DFT results

[AM05] MoCo2B4 [Immm], -3% biaxial strain in the (010) plane: volume per atom = 7.7 Å³/atom [expt.: unstrained MoCo2B4 (Immm): volume 8.34 Å³/atom (diffraction)]
[AM05] Mo4N3 [I4/mmm]: volume per atom = 10.7 Å³/atom
[r²SCAN] O₅TiW [Amm2], (010)-plane biaxial strain: -1.2%: volume per atom = 12.7 Å³/atom
[GGA-PBE] MgO₂Zn [P4̄m2]: volume per atom = 12.3 Å³/atom
[MACE-MPA-0 (machine-learned potential)] HfO₈TaZr₂ [C222]: volume per atom = 14.1 Å³/atom
[r²SCAN] B₃Ru₂ [P6₃/mmc], (0001)-plane biaxial strain: +0.5%: volume per atom = 9.4 Å³/atom [expt.: unstrained B3Ru2 (P63/mmc): volume 9.36 Å³/atom (diffraction)]
[GGA-PBEsol] As₃B₅GaP₃ [P3m1], uniaxial [0001] strain of +1%: volume per atom = 13.8 Å³/atom
[PET-MAD-S 1.6 (machine-learned potential)] Cd₄SSe₂Te [Pm], (010)-plane biaxial strain: +2.25%: volume per atom = 30.0 Å³/atom
[GGA-PBE] Pb₄Se₅Sn [R3̄m]: volume per atom = 29.6 Å³/atom
[GGA-PBEsol] BaTiO3 [Amm2]: volume per atom = 12.8 Å³/atom [expt.: volume 12.87 Å³/atom (diffraction)]
[SevenNet-0 (machine-learned potential)] CaCu5-type Co₅Y, uniaxial [0001] strain of -1.5%: volume per atom = 13.8 Å³/atom [expt.: unstrained Co5Y (P6/mmm): volume 14.02 Å³/atom (diffraction)]
[MS2] wurtzite copper monoiodide [P6₃mc]: volume per atom = 26.8 Å³/atom [expt.: volume 28.51 Å³/atom (diffraction)]